NaSi2O4(OH)·H2O (Fdd2): theory against experiment

Density: calculated: r²SCAN 2.29 g/cm³ | lab: 2.26 g/cm³ (grumantite, X-ray density from cell); 2.21 g/cm³ (grumantite)
Volume: calculated: MACE-MPA-0 (machine-learned potential) 11.31 Å³/atom; GGA-PBEsol 10.86 Å³/atom; r²SCAN 10.76 Å³/atom | lab: 10.89 Å³/atom (diffraction)